Calculated properties

formula; symmetry; case; functional; remark; result; expt.
LaAlO3; Imma; on the lattice of YAlO3; r²SCAN+D3(BJ)-ATM; -; "average electronic part of the relative permittivity 4.453; direction-averaged n(0) 2.110"; "unstrained LaAlO3 (perovskite, R-3c): electronic permittivity = 4.51 (single crystal, FTIR reflectivity with factorized TO-LO fit); unstrained LaAlO3 (phase not stated): refractive index = 4.98 (at 299792 nm, at 1 THz)"
Mg₃ZnAg₂; P4/mmm; -; PBEsol; -; calculated electronic band gap 0.00 eV; -
BaCaAu₂P₂; C2/m; -; HSE06; -; mean atomic volume 23.1 Å³ per atom; -
Mg2PtO4; Imma; -; HSE12; -; calculated direct gap Eg,dir 3.440 eV; -
BaSr₃Li₄Sb₄; C2/m; -; PBEsol; doubtful; electron effective mass 0.35 m_0; -
Zn₄Cu₂Ga; I4/mmm; -; HSE06; -; density of electronic states g(E) within roughly 0.2 eV on either side of the Fermi level 0.205 states/eV per atom; -
MgScSi₂; P4/mmm; with the lattice vectors of MgScGe₂; HSE06; -; wavenumber of the lowest-lying optical phonon at the Brillouin zone centre (negative if imaginary) 132.3 cm^-1; -
In3GaN2As2; Cm; -; GAM; -; "shear modulus (VRH average) 37.66 GPa; E_VRH 94.81 GPa; Poisson's ratio νH in the Hill approximation 0.259; hardness (Vickers, empirical estimate) 5.686 GPa; polycrystalline longitudinal sound velocity 4.496 km/s; S-wave velocity of the polycrystalline material 2.564 km/s"; -
SrBi₂HfO₆; R3; -; HISS; -; wavenumber of the lowest-lying optical phonon at the Brillouin zone centre (negative if imaginary) 75.44 cm^-1; -
Al4Te4BrClI2; P1; -; r²SCAN+D3(BJ); -; mean atomic volume 35.4 Å³ per atom; -
Sr₄CdO₅; I4/mmm; -; r²SCAN+D4; -; mean atomic volume 16.2 Å³ per atom; -
ScAuS₂; R3m; -; r2SCAN; -; "wavenumber of the lowest-lying optical phonon at the Brillouin zone centre (negative if imaginary) -77.45 cm^-1; average electronic part of the relative permittivity 9.880; direction-averaged n(0) 3.143"; -
CaMnF₆; R-3m; with the lattice vectors of SrMnF₆; PBEsol+SOC; -; calculated electronic band gap 2.22 eV; -
CsK₂Br₃; P-3m1; -; HSE06; -; calculated electronic band gap 5.42 eV; -
Zr₂MoAu; Fm-3m; under biaxial strain of +2% in the (001) plane; r²SCAN+D3(BJ)-ATM+SOC; -; mean atomic volume 19.2 Å³ per atom; -
Ag2CuSiTe4; I-42m; +2% uniaxial strain along [001]; HSE06; -; mean atomic volume 29.0 Å³ per atom; -
BaMnWO₆; P312; +2% strain applied along the [11-20] axis; CHGNet 0.3.0 (machine-learned potential); without LO-TO splitting; ω_max(Γ) 704 cm^-1; -
LiAlC; F-43m; -; PET-OMat-S (machine-learned potential); -; heat of formation -0.16 eV atom⁻¹; -
Pb₃ZnS₄; P4/mmm; -; HSE06; -; bulk modulus B0 48 GPa; -
Ti₂VZn; P4/mmm; -; MACE-MPA-0 (machine-learned potential); -; wavenumber of the lowest-lying optical phonon at the Brillouin zone centre (negative if imaginary) 119.3 cm^-1; -
Sr₂Mg₃O₅; Immm; +0.8% strain applied along the [001] axis; HISS; without LO-TO splitting; ω_max(Γ) 614 cm^-1; -
Nb₂MoRu; P4/mmm; -; PET-OMAD-S (machine-learned potential); without LO-TO splitting; ω_max(Γ) 239 cm^-1; -
RuGa₂Al₆; P-62m; -; PBEsol; -; "elastic constant C33 130.1 GPa; elastic constant C44 44.02 GPa; Poisson's ratio νH in the Hill approximation 0.284; polycrystalline longitudinal sound velocity 5.901 km/s; S-wave velocity of the polycrystalline material 3.240 km/s; θD^el 428.3 K"; -
K₂Pb₂O₃; I2₁3; -; r²SCAN+rVV10; -; heat of formation -1.45 eV atom⁻¹; -
1T-HfS₂; -; -; rev-vdW-DF2; -; mean atomic volume 22.2 Å³ per atom; -
MnTiF6; R-3; -; r2SCAN; -; "crystallographic density Dx 3.262 g/cm3; average distance from each atom to its closest neighbor 1.902 angstrom; a-axis length 5.260 angstrom; cell parameter along the c axis 13.82 angstrom; average distance from the Ti site to its 6 nearest neighbors 1.876 angstrom"; MnTiF6 (VF3 type, R-3c): density = 3.09 g/cm³ (powder, X-ray density)
RuCu₃; Pmmm; -; r2SCAN; -; "total EPC strength λ 0.419; mean free path of electrons at room temperature 6.827 nm"; -
pyrite-type CdO₂; -; -; vdW-DF-C09; -; mean atomic volume 12.5 Å³ per atom; -
Hf₂TiSe₃Te₃; P3m1; +1.5% strain applied along the [11-20] axis; HSE06+D3(BJ); -; mean atomic volume 25.1 Å³ per atom; -
ScAu₄; I4/m; +1.6% strain applied along the [110] axis; LDA; -; density of electronic states g(E) within roughly 0.2 eV on either side of the Fermi level 0.287 states/eV per atom; -
K2SeCl4; I4/mmm; on the lattice of K2TeCl4; HSE06; without LO-TO splitting; ω_max(Γ) 266 cm^-1; -
MgMnCo₂; P4/mmm; -; TM; -; "density of electronic states g(E) within roughly 0.2 eV on either side of the Fermi level 0.784 states/eV per atom; mean Fermi velocity ⟨vF⟩ 2.252 10⁵ m/s; spin polarisation of the electronic states near the Fermi level 32.66 %; largest local spin magnetic moment μ_spin 2.116 μB"; -